First-principles data

With r2SCAN meta-GGA, we obtain for monoclinic MnRuBi4 (space group P2/m) a computed band gap E_g of 0.00 eV.

Calculations on ScPd4ZnGa2 (space group Immm) with r2SCAN meta-GGA yield a computed band gap E_g of 0.00 eV.

Calculations on the (100) surface of IrB (space group P4/nmm) (12.8 Å film) with r2SCAN meta-GGA yield a computed band gap E_g of 0.00 eV.

With GW (G₀W₀@PBEsol), we obtain for a hexagonal LaH3O3(0001) slab (space group P63/m) (slab thickness = 5.7 Å) (remark: doubtful) a computed band gap E_g of 6.63 eV.

With HSE06 hybrid DFT, we obtain for a rhombohedral HfTiNi2Si2(11-20) slab (space group R3m) (slab thickness = 9.9 Å) a computed band gap E_g of 0.21 eV.

With HSE12s, we obtain for the (001) surface of Ti2ZnO (space group Cmcm) (10.3 Å film) a computed band gap E_g of 0.00 eV.

Calculations on the (11-20) surface of BeCd3S2Te2 (space group R3m) (6.3 Å film) with HSE12 yield a computed band gap E_g of 2.77 eV.

Calculations on a trigonal BeZnTe2(11-20) slab (space group P3m1) (slab thickness = 6.2 Å) with HLE17 yield a computed band gap E_g of 2.55 eV.

With HSE06 hybrid DFT, we obtain for CoCuIn3 (space group P3m1) a computed band gap E_g of 0.00 eV.

Calculations on trigonal ordered HgSe0.5Te0.5 (space group P3m1) with B1WC (remark: doubtful: the run may have ended in a false, metastable or unconverged electronic or spin state) yield a computed band gap E_g of 0.33 eV.

With HSE06 hybrid DFT, we obtain for an orthorhombic Zr2TiN(010) slab (space group Immm) (slab thickness = 4.1 Å) a computed band gap E_g of 0.00 eV.

Calculations on triclinic Bi4Sb2Se9 (space group P-1) with HSE06+D3 yield a computed band gap E_g of 0.72 eV.

Calculations on MnPd4Cu2Ni2 (space group Imm2) with HSE06 hybrid DFT yield a computed band gap E_g of 0.00 eV.

With BEEF-vdW, we obtain for a tetragonal Sr2Ti2Bi2OF2(100) slab (space group I4/mmm) (slab thickness = 4.1 Å) (remark: doubtful: the gap is so narrow that the bands may be crossed or inverted) a computed band gap E_g of 0.13 eV.

Calculations on the (11-20) surface of La4Au2Ag3 (space group P-3m1) (10.2 Å film) with MS-PBEl yield a computed band gap E_g of 0.00 eV.

In the lab, In5P2As3 (alloy, F-43m) shows a band gap of 0.79 eV (film, 77 K, photoluminescence). Calculations on the (100) surface of In5P2As3 (space group I-4m2) (6.4 Å film) with HSE06 hybrid DFT yield a computed band gap E_g of 1.04 eV.

Calculations on orthorhombic SrSnZnSb2 (space group Cmc21) with r2SCAN meta-GGA yield a computed band gap E_g of 0.00 eV.

Experimentally, MgSnO3 (phase not stated) has an optical gap of 3.38 eV (film, direct allowed, spray-deposited from 1:1 Mg:Sn solution, annealed at 500 C, Tauc plot). Calculations on ilmenite-type MgSnO3 (space group R-3) with HSE06 hybrid DFT yield a computed band gap E_g of 4.57 eV.

With r2SCAN meta-GGA, we obtain for tetragonal SrCd2Ge2 (space group I4/mmm) a computed band gap E_g of 0.00 eV.

Calculations on an orthorhombic BaCaGe(100) slab (space group Pnma) (slab thickness = 8.5 Å) with HSE06 hybrid DFT yield a computed band gap E_g of 0.00 eV.

Calculations on the (010) surface of InAl2AsSb2 (space group Imm2) (12.9 Å film) with HISS+SOC yield a computed band gap E_g of 1.39 eV.

With AM05, we obtain for orthorhombic ordered Zr0.5Ti1.5Ge (space group Fmm2) a computed band gap E_g of 0.00 eV.

Experiment gives bulk V2O3 (phase not stated) a band gap of 0.66 eV (low-temperature insulating phase). Calculations on the (001) surface of V2O3 (space group C2/m) (12.9 Å film) with HISS (remark: doubtful) yield a computed band gap E_g of 1.29 eV.

Calculations on an orthorhombic SrSnS2(100) slab (space group Pmn21) (slab thickness = 6.2 Å) with HLE17 yield a computed band gap E_g of 0.00 eV.